First-principles data

Calculations on a (0001) film of NbRu3 (about 9 Å thick) with HSE06 yield a work function φ of 4.44 eV.

Calculations on the (010) surface of SrCO3 in P21/m (10.1 Å film) with r2SCAN yield an EA of 1.51 eV.

Calculations on Pt at the Co position in FeCoAl2 in P4/mmm (1 in 8) with MS-PBEl (remark: doubtful: it includes the strain energy of another functional's geometry) yield a ΔE_sub of -1.33 eV.

Calculations on Cs2MnZnF6 in Fm-3m with r2SCAN+rVV10 yield a highest spin magnetic moment among all atomic sites of 4.461 Bohr magnetons.

With HSE12+SOC, we obtain for Ba2PI(11-20) in R-3m (7.0 Å film) a calculated energy gap of 1.46 eV.

Calculations on W at the Mo position in TiV2MoN4 in P3m1 (1 in 4) with r2SCAN+SOC yield a density of states N(E) averaged over approximately EF ± 0.4 eV of 0.398 states/eV per atom.

Calculations on Ag2Zn2InGa in Pm with PET-MAD-S 1.6 (machine-learned potential) yield a bulk modulus of 67 GPa.

With DD-RSH-CAM, we obtain for Mn2GeI6 in P-31m (remark: not the ground state; doubtful: the step to a band edge, which was taken from another method's bands, may not hold here) a calculated largest energy gap near the Fermi level of 4.247 eV and a calculated ε(lowest unoccupied) − ε(highest occupied) of 4.247 eV.

With HSE12, we obtain for IrZnIn2 in P63/mmc a density of states N(E) averaged over approximately EF ± 0.2 eV of 0.176 states/eV per atom.

With BEEF-vdW, we obtain for Sb at the Si position (site 1 of 3) in Zr2Co12Si7 in P-6 (1 in 14) a total magnetic moment per cell of 1.037 Bohr magnetons and a highest spin magnetic moment among all atomic sites of 0.108 Bohr magnetons.

With PBEsol, we obtain for SrCa5Se6(010) in C2/m (12.6 Å film) a calculated minimum direct energy gap of 1.779 eV.

Calculations on a neutral H interstitial in SrGa6 in P4/mmm (28-atom cell) with BEEF-vdW yield a density of states N(E) averaged over approximately EF ± 0.4 eV of 0.313 states/eV per atom.

Calculations on a sheet of SnI2 in C2/m (1 layer) with LDA yield an E_vac − E_VBM of 6.14 eV. When SnI2 (C2/m) is measured, the ionisation energy is 5.64 eV (film, UPS).

With HSEsol, we obtain for YHf5N6 in C2/m a density of states N(E) averaged over approximately EF ± 0.4 eV of 0.234 states/eV per atom.

Calculations on BaRuP(100) in P4/nmm (4.0 Å film) with HSE06 yield a calculated energy gap of 0.00 eV.

Calculations on Ag12Al5Ga in P-62m with HSE06 yield a V/N of 16.8 A^3/atom.

Calculations on Ba2Sr8Mg in P4/mmm with r2SCAN+SOC yield a density of states N(E) averaged over approximately EF ± 0.4 eV of 1.435 states/eV per atom.

With PBEsol, we obtain for Hf at the Zr position (next to 2 In and 10 Zr) in Zr5In in P-62m (1 in 30) a density of states N(E) averaged over approximately EF ± 0.4 eV of 1.028 states/eV per atom.

Calculations on the (110) surface of FeCo2Pt5Ni2 in P4/mmm (7.6 Å film) with SevenNet-l3i5 (machine-learned potential) yield a surface formation energy of 1.97 J/m².

With r2SCAN, we obtain for a neutral Ti vacancy (site 1 of 2) in ScTi3 in Pmmn (32-atom cell, Ti-rich) a ΔEf of 2.40 eV.

Calculations on K2Ge2F4ICl in Pm with LDA (remark: doubtful) yield a hole eff. mass (directional harmonic avg.) of 0.473 mₑ.

Calculations on TaMoO4(100) in Cmmm (10.4 Å film) with HSE06 yield a work function φ of 4.10 eV.

With PBEsol, we obtain for TiRh2(100) in Pnma (10.5 Å film) a calculated energy gap of 0.00 eV.

With mBEEF, we obtain for TaPt6Al in P4/mmm a density of states N(E) averaged over approximately EF ± 0.4 eV of 0.296 states/eV per atom.

Calculations on a neutral P vacancy (3-fold site) in CaP4 in P21/c (30-atom cell) with sX-LDA yield a calculated largest energy gap near the Fermi level of 0.694 eV, a calculated ε(lowest unoccupied) − ε(highest occupied) of 0.694 eV, a total magnetic moment per cell of 1 Bohr magnetons and a highest spin magnetic moment among all atomic sites of 0.269 Bohr magnetons.

With HSE06, we obtain for corundum-type Ga2O3(11-20) (10.0 Å film) a surface formation energy of 1.53 J/m².

With r2SCAN, we obtain for Pb2CdSn2S5(11-20) in R-3m (6.1 Å film) a mean nearest-neighbor separation of 2.574 Å, a film thickness measured between the outermost atomic centers of 4.155 Å and a min. internuclear distance of 2.372 Å.

With r2SCAN, we obtain for Mg at the La position in rhombohedral LaCuO3 (25% Mg) a density of states N(E) averaged over approximately EF ± 0.4 eV of 0.263 states/eV per atom.

Calculations on a neutral Al antisite on the In site (next to 4 As) in In3AlAs3Sb in Pm (32-atom cell) with HISS yield a calculated largest energy gap near the Fermi level of 0.883 eV and a calculated ε(lowest unoccupied) − ε(highest occupied) of 0.883 eV.

Calculations on the neutral Zr self-interstitial in YZrZn in Cmcm (36-atom cell, from the pure elements) with PET-OMat-S (machine-learned potential) yield a ΔEf of 2.85 eV.

With MACE-MPA-0 (machine-learned potential), we obtain for Co3Cu2 in R-3m a bulk modulus of 177 GPa.

Calculations on a neutral Se antisite on the Pb site in Cs2SrPb2Se4 in C2/m (27-atom cell, from the pure elements) with optB88-vdW (remark: doubtful: it includes the strain energy of another functional's geometry) yield a ΔEf of 1.32 eV.